Task: estimate the SevenNet-l3i5+D3(BJ) (machine-learned potential) result for trigonal ordered Ga0.75Al0.25Te0.125Se0.875 in No. 156 (remark: without LO-TO splitting).
Answer: highest zone-center phonon 405 cm⁻¹

Q: What does SevenNet-l3i5 (machine-learned potential) give for rhombohedral scandium aluminate (ScAlO3) in No. 155 (remark: without LO-TO splitting)?
A: The highest zone-center phonon is 670 cm⁻¹.

Task: estimate the DFT (PBE) result for zinc-blende beryllium selenide (remark: without LO-TO splitting).
Answer: highest zone-center phonon 495 cm⁻¹
Experiment gives BeSe (F-43m) a highest zone-centre phonon of 501 cm⁻¹ (film, Raman scattering).

Task: estimate the DFT (PBEsol) result for willemite-II silicon nitride (remark: without LO-TO splitting).
Answer: highest zone-center phonon 921 cm⁻¹
In experiments on Si3N4 (P63/m), the highest zone-centre phonon is 1047 cm⁻¹ (Raman).

Task: estimate the DFT (PBE) result for trigonal SnSi5C6 in No. 156 (remark: without LO-TO splitting).
Answer: highest zone-center phonon 908 cm⁻¹

Task: estimate the DFT (PBE) result for α-Sn in Fd-3m (remark: without LO-TO splitting).
Answer: highest zone-center phonon 175 cm⁻¹
In experiments on Sn (diamond cubic (alpha-Sn), Fd-3m), the highest zone-centre phonon is 198 cm⁻¹ (film, 300 K, Raman spectroscopy).

Task: estimate the PET-OMat-S (machine-learned potential) result for NiGaSn in I4mm (remark: without LO-TO splitting).
Answer: highest zone-center phonon 158 cm⁻¹

Q: What does DFT (PBEsol) give for PbLaAlO4 in I4mm (remark: without LO-TO splitting)?
A: The highest zone-center phonon is 643 cm⁻¹.

Task: estimate the GFN1-xTB (tight binding) result for cubic nickel disilicide (NiSi2) in No. 225 (remark: without LO-TO splitting).
Answer: highest zone-center phonon 185 cm⁻¹

Q: What does SevenNet-l3i5+D3(BJ) (machine-learned potential) give for trigonal ordered InTe0.5Se0.25S0.25 in No. 156 (remark: without LO-TO splitting)?
A: The highest zone-center phonon is 231 cm⁻¹.

Q: What does rigid-ion Morse (force field) give for triclinic SrGe2O5 in No. 2 (remark: doubtful; without LO-TO splitting)?
A: The highest zone-center phonon is 895 cm⁻¹.

Q: What does PET-OMat-S (machine-learned potential) give for trigonal Co9Cu5 in No. 156 (remark: without LO-TO splitting)?
A: The highest zone-center phonon is 296 cm⁻¹.

Task: estimate the DFT (PBEsol) result for tetragonal Pb2ZrSnO6 in No. 99 (remark: without LO-TO splitting).
Answer: highest zone-center phonon 765 cm⁻¹

Q: What does PET-OMat-S (machine-learned potential) give for tetragonal GaAl6Sb7 in No. 119 (remark: without LO-TO splitting)?
A: The highest zone-center phonon is 330 cm⁻¹.

Q: What does DFT (PBEsol) give for CuPt-ordered Ga0.5Al0.5As (under uniaxial strain of -1.5% in the [0001] direction) (remark: without LO-TO splitting)?
A: The highest zone-center phonon is 365 cm⁻¹.

Task: estimate the MACE-MPA-0 (machine-learned potential) result for tetragonal V2CoAu in No. 123 (remark: without LO-TO splitting).
Answer: highest zone-center phonon 249 cm⁻¹

Q: What does MACE-MPA-0 (machine-learned potential) give for monoclinic TiMo3N4 in No. 10 (remark: without LO-TO splitting)?
A: The highest zone-center phonon is 606 cm⁻¹.

Q: What does PET-MAD-S 1.6 (machine-learned potential) give for trigonal HfW2N3 in No. 164 (remark: without LO-TO splitting)?
A: The highest zone-center phonon is 550 cm⁻¹.

Q: What does SevenNet-0 (machine-learned potential) give for fct iron platinum (under biaxial strain of -0.5% in the (001) plane) (remark: without LO-TO splitting)?
A: The highest zone-center phonon is 138 cm⁻¹.

Task: estimate the DFT-LDA result for InGaPSb in P3m1 (+2.4% biaxial strain in the (0001) plane, other dimensions held) (remark: without LO-TO splitting).
Answer: highest zone-center phonon 323 cm⁻¹

Task: estimate the DFT (r2SCAN) result for tetragonal protactinium tetrachloride (PaCl4) in No. 141 (in the unit cell of PaBr4) (remark: without LO-TO splitting).
Answer: highest zone-center phonon 269 cm⁻¹

Task: estimate the MEAM (force field) result for B2 nickel monoaluminide in No. 221 (under biaxial strain of -0.5% in the (001) plane) (remark: without LO-TO splitting).
Answer: highest zone-center phonon 310 cm⁻¹

Q: What does CHGNet 0.3.0 (machine-learned potential) give for rhombohedral ScLaBiRuO6 in No. 146 (remark: without LO-TO splitting)?
A: The highest zone-center phonon is 572 cm⁻¹.

Task: estimate the PBE+D3(BJ) result for sphalerite-type cadmium telluride (remark: without LO-TO splitting).
Answer: highest zone-center phonon 144 cm⁻¹
In experiments on it, the highest zone-centre phonon is 141 cm⁻¹ (Raman scattering).

Q: What does SevenNet-0 (machine-learned potential) give for cubic MoCoSi in No. 216 (remark: without LO-TO splitting)?
A: The highest zone-center phonon is 292 cm⁻¹.

Q: What does PBEsol+D3(BJ) give for zinc-blende gallium phosphide in No. 216 (remark: without LO-TO splitting)?
A: The highest zone-center phonon is 376 cm⁻¹.
Measurements on GaP (F-43m) find a highest zone-centre phonon of 366 cm⁻¹ (300 K, infrared reflectivity).

Q: What does DFT (PBEsol) give for trigonal ScB2N3 in No. 156 (remark: without LO-TO splitting)?
A: The highest zone-center phonon is 1137 cm⁻¹.

Task: estimate the r2SCAN+D3(BJ) result for cubic gallium arsenide (under biaxial strain of +1.5% in the (110) plane) (remark: without LO-TO splitting).
Answer: highest zone-center phonon 271 cm⁻¹
When unstrained GaAs (F-43m) is measured, the highest zone-centre phonon is 268.2 cm⁻¹ (far-infrared ellipsometry).

Task: estimate the DFT (PBE) result for tetragonal Ti2CN in No. 123 (under uniaxial strain of -1.6% in the [100] direction) (remark: without LO-TO splitting).
Answer: highest zone-center phonon 591 cm⁻¹

Q: What does PET-OMat-S (machine-learned potential) give for orthorhombic MgFeF4 in No. 65 (remark: without LO-TO splitting)?
A: The highest zone-center phonon is 482 cm⁻¹.

Q: What does DFT (PBEsol) give for AlBNAs in R3m (-2.25% biaxial strain in the (0001) plane, other dimensions held) (remark: without LO-TO splitting)?
A: The highest zone-center phonon is 856 cm⁻¹.

Task: estimate the RPBE result for trigonal CaMg2Bi2 in No. 164 (remark: without LO-TO splitting).
Answer: highest zone-center phonon 230 cm⁻¹